First-principles data

## BaAg2SnS4 (I222, #23), (010) facet, 3.6 Å film
DFT-LDA results
ionization energy: 6.03 eV

## MgCd4Se3Te2 (R3m), (11-20) surface, 6.6 Å film
WC results
ionization energy: 5.55 eV

## α-cristobalite-like carbon dioxide, (001) facet, 4.2 Å film
hybrid DFT (HSE06) results
ionization energy: 10.43 eV

## Cd2Zn2S3Te (P3m1), (11-20) surface, 10.1 Å film
DFT (r2SCAN) results
ionization energy: 5.35 eV

## SnPtTeSSe2, two-dimensional crystal
DFT (r2SCAN) results
remark: doubtful
ionization energy: 5.60 eV

## ordered Cs0.25K0.75Cl (R-3m, #166), (11-20) facet, 11.6 Å film
DFT (PBE) results
ionization energy: 5.65 eV

## ordered In0.5Ga0.5As (C2, #5), (100) facet, 14.8 Å film
DFT (PBEsol) results
ionization energy: 4.87 eV

## rhombohedral bismuth triiodide, two-dimensional crystal, 1 layer
PBEsol+D3 results
ionization energy: 6.48 eV
experimental value: BiI3 (R-3): ionisation energy 6.3 eV (film, ultraviolet photoelectron spectroscopy)